Q: What does rev-vdW-DF2 give for tetragonal Cd₂FeO₃Cl in P4/nmm?
A: The volume is 14 Å³/atom.

Task: estimate the PBEsol result for FeCo2Ni9 in P4/mmm (at 2 GPa).
Answer: volume 10 Å³/atom

Task: estimate the PBEsol result for monoclinic WNi₃ in P2₁/m.
Answer: volume 11 Å³/atom

Task: estimate the PET-MAD-S 1.6 (machine-learned potential) result for GeSiCSn in I212121 (+2% uniaxial strain along [010]).
Answer: volume 18 Å³/atom

Q: What does rVV10 give for thiourea (CH₄N₂S) phase VI in Pnma (under an applied pressure of 3 GPa)?
A: The volume is 9 Å³/atom.

Q: What does AM05 give for tetragonal Sr₄CaZn in P4/mmm?
A: The volume is 39 Å³/atom.

Task: estimate the r2SCAN result for Mo3Co2NiSi3 in P3m1 (+2% uniaxial strain along [1-100]).
Answer: volume 14 Å³/atom

Task: estimate the r2SCAN result for Ti₂ZnN MAX phase ((0001) biaxial strain, ε = +2%).
Answer: volume 13 Å³/atom

Task: estimate the r2SCAN result for Ni3Ga in I4/mmm.
Answer: volume 11 Å³/atom

Q: What does SevenNet-l3i5 (machine-learned potential) give for SrAl2SnO6 in P4/mmm?
A: The volume is 11 Å³/atom.

Task: estimate the HSE06 result for orthorhombic MgZnLa₂Sn₂ in Immm.
Answer: volume 28 Å³/atom

Q: What does HSE06 give for GdInS2 in R-3m?
A: The volume is 26 Å³/atom.

Q: What does PET-OMAD-S (machine-learned potential) give for trigonal ZnSbAs in P3m1 ((0001) biaxial strain, ε = -1.5%)?
A: The volume is 21 Å³/atom.

Task: estimate the PBEsol result for tetragonal Rb₂CdGeTe₄ in I-42m.
Answer: volume 34 Å³/atom

Q: What does PBEsol give for orthorhombic Co₂Au₆Ni in Fmmm?
A: The volume is 15 Å³/atom.

Task: estimate the MACE-MPA-0 (machine-learned potential) result for rhombohedral Ta₃WB₃ in R3m (uniaxially strained by +2.25% along [0001]).
Answer: volume 13 Å³/atom

Task: estimate the PBEsol result for kesterite Cu₂ZnGeS₄ (uniaxially strained by -1% along [110]).
Answer: volume 18 Å³/atom

Q: What does HSE06 give for RbK2Tl3I6 in C2/m?
A: The volume is 46 Å³/atom.

Q: What does PBEsol give for tetragonal Al₅PtCo₂ in I4/mmm?
A: The volume is 13 Å³/atom.

Q: What does LDA give for rhombohedral CoAg in R-3m ((0001) biaxial strain, ε = +1.6%)?
A: The volume is 13 Å³/atom.

Task: estimate the MACE-MPA-0 (machine-learned potential) result for monoclinic BaH₄O₂Br₂ in C2/m (remark: doubtful: it relaxed to a cell whose proportions differ from the given one's by over 8%).
Answer: volume 24 Å³/atom

Q: What does PBEsol give for wurtzite-stannite Ag₂HgSnSe₄ (uniaxially strained by +2% along [001])?
A: The volume is 28 Å³/atom.
Experimentally, unstrained Ag2HgSnSe4 (Pmn21) has a volume of 27.13 Å³/atom (diffraction).

Task: estimate the EAM (force field) result for orthorhombic Ag₇Cu in Fmmm.
Answer: volume 17 Å³/atom

Q: What does r2SCAN give for tetragonal ZrSiO₄ in I4₁/amd ((110) biaxial strain, ε = -1%)?
A: The volume is 11 Å³/atom.
Experiment gives unstrained ZrSiO4 (I41/amd) a volume of 10.95 Å³/atom (diffraction).